Calculated properties

Mg2CdWTe6 in #225; PBEsol; volumetric mass density 5.742 g/cm^3; average nearest-neighbor distance ⟨d_NN⟩ 2.901 Å; a-axis length 10.87 Å; d_min(W–any atom) 2.647 Å
Sr2RuSnO6 in #87; PBEsol; a-axis length 5.587 Å; length of lattice vector c 8.118 Å; volumetric mass density 6.436 g/cm^3; average nearest-neighbor distance ⟨d_NN⟩ 2.108 Å
YSeH in #187, uniaxial [11-20] strain of -1.2%; HSE06@PBE; theoretical min. direct gap 2.779 eV
TaNb3Se6 in Pm, +2% biaxial strain in the (001) plane; PBE; volume per atom 21.2 Å³/atom
lonsdaleite-type tin; PBE; lowest Γ-point phonon frequency excluding acoustic modes (imaginary reported as negative) 29.83 cm⁻¹
TiTaCo6 in #123, uniaxial [100] strain of -3%; PBE; N(E) within ~0.2 eV of E_F 1.094 states/eV per atom
ordered Ta0.25Nb0.75O2 in #12, 5 GPa; BLYP; volume per atom 12.1 Å³/atom
ordered Sn0.5Ge0.5 in #216; PBE; bulk modulus B 46 GPa
YSc3InN5 in #8, +2% biaxial strain in (010), no Poisson relaxation; PBEsol; directionally averaged hole effective mass (harmonic mean) 0.522 m_0; average in-plane normal stress (+ tensile, − compressive) 8.478 GPa
CuSn in #123; PBE; N(E) within ~0.2 eV of E_F 0.385 states/eV per atom
Ho6Co2Ga in Immm; PBE; volume per atom 23.7 Å³/atom [experiment: volume = 23.72 Å³/atom (diffraction)]
HfZrTi2O8 in Pm, +0.8% biaxial strain in the (001) plane; PBE; volume per atom 19.2 Å³/atom
NbWTe4, sheet, +3% uniaxial strain along a shortest lattice vector, other dimensions held; LDA; average nearest-neighbor distance ⟨d_NN⟩ 2.721 Å; geometric thickness (center to center of the outermost atoms) 3.775 Å; d_min(W–first shell) 2.691 Å; first-shell W bond distance (max.) 2.740 Å
lanthanum lutetium oxide in #156, uniaxial [0001] strain of +0.8%; PBE; volume per atom 14.8 Å³/atom
Ga4N3P in #156, -4.5% biaxial strain in (10-10), no Poisson relaxation; PET-OMat-S (machine-learned potential); energy difference ΔE with respect to the unstrained lattice 60.19 meV/atom; average in-plane normal stress (+ tensile, − compressive) -17.24 GPa
NiCuIn2 in #10; PBEsol; volumetric mass density 8.426 g/cm^3; average nearest-neighbor distance ⟨d_NN⟩ 2.601 Å; a-axis length 5.301 Å; unit cell dimension b 4.383 Å; length of lattice vector c 8.956 Å; cell angle beta (conventional cell) 90.91 degrees